We ran DFT (LDA) on a nanosheet of PdPtTe$_3$S and found that its mean density of states in a window of roughly ±0.4 eV centred on E$_F$ is 0.473 states/eV per atom.

We ran DFT-r2SCAN on YbPt2B (P6222) and found that its unit-cell edge length a is 5.389 Å, its lattice parameter c is 7.664 Å, its crystal density is 14.84 g/cm^3, its mean nearest-neighbour distance is 2.311 Å and its minimum atomic pair distance r$_{min}$ is 2.087 Å. As measured, YbPt2B (P6222) has a = 5.249, c = 7.874 Å (hexagonal CePt2B-type, powder X-ray diffraction).

We ran DFT (LDA) on tetragonal Zr$_5$Hf$_4$Mg (101) (P4/mmm, tetragonal) (film 9.3 angstroms in thickness) and found that its WF is 3.05 eV.

We ran DFT (LDA) on selenium-site iodine in trigonal PtHfS$_2$Se$_2$ (P$\bar{3}$m1, trigonal) (1/8 substitution) (remark: doubtful: it includes the strain energy of another functional's geometry) and found that its energy of substitution is 0.48 eV.